Computed values

DFT-r2SCAN run on Cd2Sn2STe3 [P4mm, No. 99], on the lattice of Pb2Sn2STe3 finished: mean nearest-neighbour distance = 2.866 Å, mean bond length between the Cd site and its 6 nearest neighbours = 3.222 Å
DFT-r2SCAN run on Eu2MgH6 [P-3m1, No. 164] finished: V/N = 11.2 A^3/atom
DFT-r2SCAN run on Ag10Te4SeS [C2, No. 5], at 3 GPa finished: D(E) averaged from about 0.4 eV below to about 0.4 eV above E_F = 0.349 states/eV per atom
DFT-PBEsol run on SrLaCu2Sn12 [I4/mmm] finished: D(E) averaged from about 0.4 eV below to about 0.4 eV above E_F = 0.500 states/eV per atom
DFT-HSE06 run on MgBeHg2Te4 [P3m1] finished: theoretical band-gap energy = 0.99 eV
PET-MAD-S 1.6 (machine-learned potential) run on Ge2BiSbS6 [Cm, No. 8] finished: Hill shear modulus = 11.62 GPa, polycrystalline Young's modulus (Hill) = 30.01 GPa, Voigt-Reuss-Hill Poisson ratio ν_VRH = 0.291, longitudinal wave speed c_L in a polycrystal = 2.882 km s⁻¹, speed of sound (shear waves, polycrystal) = 1.564 km s⁻¹, Θ_D (elastic) = 181.8 K
optB88-vdW run on Ti3Pt [Pm-3n], +1.5% shear strain between [110] and [001] finished: theoretical band-gap energy = 0.00 eV; vs experiment: unstrained Ti3Pt (Pm-3n): band gap = 0 eV (a metal, no gap)
RPA@r2SCAN run on zirconium monotelluride [F-43m, No. 216] finished: formation energy from the elements = -0.13 eV/atom
DFT-HSE06 run on Mo4AlGeC2 [P-6m2, No. 187], +2.4% biaxial strain in the (10-10) plane finished: D(E) averaged from about 0.2 eV below to about 0.2 eV above E_F = 0.457 states/eV per atom, E_strained − E_unstrained = 19.05 meV atom⁻¹, average in-plane stress (tensile positive) = 9.220 GPa
DFT (LDA) run on CuCoBr2I2 [P1] finished: D(E) averaged from about 0.4 eV below to about 0.4 eV above E_F = 0.866 states/eV per atom, maximum atom-resolved spin moment = 2.300 Bohr magnetons
r2SCAN+rVV10+SOC run on CaIn2Sb [P4/mmm, No. 123], at 4.5 GPa finished: D(E) averaged from about 0.2 eV below to about 0.2 eV above E_F = 0.399 states/eV per atom
DFT-PBEsol run on AuSnSb [F-43m, No. 216] finished: Voigt-Reuss-Hill Poisson ratio ν_VRH = 0.432, longitudinal wave speed c_L in a polycrystal = 3.151 km s⁻¹, speed of sound (shear waves, polycrystal) = 1.087 km s⁻¹, Θ_D (elastic) = 125.3 K
HSE06+D3 run on hexachlorobenzene (C6Cl6) (remark: doubtful) finished: CBM effective mass = 3.74 m₀
DFT-r2SCAN run on V3Re4 [R-3, No. 148] finished: V/N = 14.0 A^3/atom
SevenNet-0 (machine-learned potential) run on FeCo2Ga3 [P4/mmm, No. 123], +2% biaxial strain in the (001) plane finished: V/N = 12.3 A^3/atom
DFT-PBEsol run on manganese aluminum [P4/mmm, No. 123] finished: D(E) averaged from about 0.2 eV below to about 0.2 eV above E_F = 0.543 states/eV per atom, average Fermi velocity = 4.643 10⁵ m/s, electron spin polarization in an energy window around E_F = -39.79 %, maximum atom-resolved spin moment = 2.261 Bohr magnetons; vs experiment: MnAl (τ, P4/mmm): ordered moment = 1.94 μB (for Mn)
DFT-r2SCAN run on WMo2ReS8, sheet, -1% uniaxial strain along a shortest lattice vector finished: D(E) averaged from about 0.2 eV below to about 0.2 eV above E_F = 0.319 states/eV per atom, E_strained − E_unstrained = 1.201 meV atom⁻¹, uniaxial stress (tension positive) = -1.025 N/m
DFT-PBEsol run on CrV2MoO6 [R3], -0.8% biaxial strain in the (0001) plane finished: cell length a = 4.697 Å, cell length c = 14.92 Å, theoretical density = 6.043 g/cm³, mean nearest-neighbour distance = 1.944 Å, shortest Cr–neighbor distance in the first coordination shell = 1.925 Å, longest center-to-vertex distance in the Cr coordination polyhedron = 1.989 Å
DFT-r2SCAN run on PtZnPb2O6 [R3, No. 146], R3 order with 47% unlike pairs (remark: doubtful: it includes the strain energy of another functional's geometry) finished: energy per atom referenced to the R3-ordered phase with 68% unlike pairs = 16.54 meV atom⁻¹
PET-OMat-S (machine-learned potential) run on Nb2WCo4Pt [Pmmm, No. 47] finished: formation energy from the elements = -0.12 eV/atom
DFT (LDA) run on In3AlP2Sb2 [P3m1, No. 156], +0.5% biaxial strain in the (10-10) plane finished: theoretical band-gap energy = 0.00 eV
BLYP run on AgHgCdSiS4 [I-4, No. 82] finished: formation energy from the elements = -0.40 eV/atom
DFT (LDA) run on In8N3As4Bi [P3m1] (remark: doubtful: it includes the strain energy of another functional's geometry) finished: formation energy from the elements = 0.02 eV/atom
HSE06+BSE run on xenon difluoride [I4/mmm, No. 139] finished: electron–hole binding energy of the lowest direct excitonic state = 3.481 eV, energy of the first bright exciton = 2.783 eV